Simulation summary

1. ZnB₂O₄ (zinc metaborate) (No. 15): DFT-HSE06 computed band gap 6.5 eV
2. NaLiZnP₂O₇ (No. 20): DFT-HSE06 computed band gap 6.4 eV
3. Cs₂NpO₂Se₂ (No. 12): DFT-HSE06 computed band gap 1.7 eV
4. La-Pd-Zn compound LaPd₉Zn₃ (No. 12): DFT-r2SCAN computed band gap 0.0 eV
5. LiMgAlH₆ (lithium magnesium aluminum hydride) (No. 102): DFT-HSE06 computed band gap 4.8 eV
6. SrAg2ZnSn (Imm2): DFT-r2SCAN computed band gap 0.0 eV
7. Li₂CoSn₃O₈ (lithium cobalt tin oxide) (No. 166): DFT-HSE06 computed band gap 3.0 eV
8. KMgBe₂F₈ (potassium magnesium beryllium fluoride) (No. 2): DFT-HSE06 computed band gap 3.0 eV
9. Cs₂Nd₂PaS₆ (cesium neodymium protactinium sulfide) (No. 12): DFT-HSE06 (remark: 4f levels left out) computed band gap 1.8 eV
10. MnGaF₅ (manganese gallium fluoride) (No. 71): DFT-HSE06 computed band gap 4.9 eV
11. K₃TlTe₄ (potassium thallium telluride) (No. 71): DFT-HSE06 computed band gap 0.4 eV
12. Cs₂GeSe₂S (No. 12): r2SCAN+rVV10 computed band gap 2.4 eV
13. Na₂PuHf₂Se₆ (sodium plutonium hafnium selenide) (No. 12): DFT-HSE06 computed band gap 0.0 eV
14. C12H18O2S (P-1): DFT-HSE06 computed band gap 5.2 eV
15. MgCr₂Se₄ (magnesium chromium selenide) (No. 227): DFT-HSE06 computed band gap 1.6 eV
16. AgSnGeTe₃ (No. 11): DFT-HSE06 computed band gap 0.0 eV
17. NaClF₅ (No. 63): DFT-HSE06 computed band gap 0.0 eV
18. Sr₃Cu₂Sc₂O₅Se₂ (No. 139): DFT-HSE06 computed band gap 2.8 eV; vs experiment: band gap = 2.9 eV
19. Cs₂Mo₄O₁₃ (cesium tetramolybdate) (No. 2): DFT-HSE06 computed band gap 4.6 eV
20. Ta6TeSe2 (C2/m): DFT-HSE06 computed band gap 0.0 eV
21. Tl2H2Te (R-3m): DFT-HSE06 computed band gap 0.6 eV
22. Mg₄Au₅Sb (magnesium gold antimonide) (No. 123): DFT-HSE06 computed band gap 0.0 eV
23. Sc₆C₂NSe₃ (No. 12): DFT-r2SCAN computed band gap 0.0 eV
24. C24H32CuN4O6 (P-1): r2SCAN+rVV10 computed band gap 1.9 eV
25. K₄U₃MoO₁₂ (potassium uranium molybdenum oxide) (No. 139): DFT-HSE06 computed band gap 1.7 eV
26. TlLaBr (thallium lanthanum bromide) (No. 164): DFT-HSE06 computed band gap 0.6 eV
27. Cs₂CeI₄Br₂ (No. 12): DFT-HSE06 computed band gap 1.8 eV
28. Zn(IO₃)₂ (zinc iodate) (No. 4): DFT-HSE06 computed band gap 4.8 eV; vs experiment: band gap = 3.9 eV (powder, optical absorption edge)
29. HgAlTeI (P3m1): DFT-HSE06 computed band gap 2.6 eV
30. Sr₂Fe₂Ge₂C (No. 12): DFT-HSE06 computed band gap 0.0 eV
31. RaTe₂O₆ (No. 63): DFT-HSE06 computed band gap 3.3 eV
32. LaF₃ (lanthanum fluoride) (No. 194): GW (G₀W₀@r2SCAN) computed band gap 11.3 eV; vs experiment: LaF3 (P-3c1): band gap = 9.7 eV